Computed values

Compound	Symmetry	Case	measured	Method	Remark	Highest zone-center phonon [cm-1]
Zn2NiCo	P4/mmm	-	-	DFT-HSE06	without LO-TO splitting	281
Cd3SnTe4	I-42m	-	-	DFT-PBEsol	without LO-TO splitting	146
Zn3Au2Cu	P4/mmm	-	-	SevenNet-0 (machine-learned potential)	without LO-TO splitting	155
CoSi	Immm	-	CoSi (B20 cubic, P213): highest zone-centre phonon = 423.4 cm⁻¹ (single crystal, 40 K, inelastic neutron scattering)	DFT-HSE06	without LO-TO splitting	519
Pd8CuCo	Cmmm	P = 9 GPa	-	DFT-r2SCAN	without LO-TO splitting	260
stannite-type SnZnCu2Se4	-	+2% (110) biaxial strain, out-of-plane dimension fixed	unstrained SnZnCu2Se4 (I-4): highest zone-centre phonon = 236 cm⁻¹ (powder, Raman)	DFT-PBEsol	without LO-TO splitting	211
AuZn5	P-62m	-	-	vdW-DF-C09	without LO-TO splitting	288
VGe2	I4/mmm	-	-	DFT-PBEsol	without LO-TO splitting	245
ordered Zn0.25Cd0.25Hg0.5Se0.25Te0.75	Pmm2	-	-	PBEsol+D3	without LO-TO splitting	213
SnCdTe2	P3m1	-	-	rVV10	without LO-TO splitting	161
CoGe2	Cmce	ε_biax = -1.5% in the (100) plane	-	DFT-PBEsol	without LO-TO splitting	307
AgNa2I3	Immm	-	-	SevenNet-l3i5+D3(BJ) (machine-learned potential)	without LO-TO splitting	148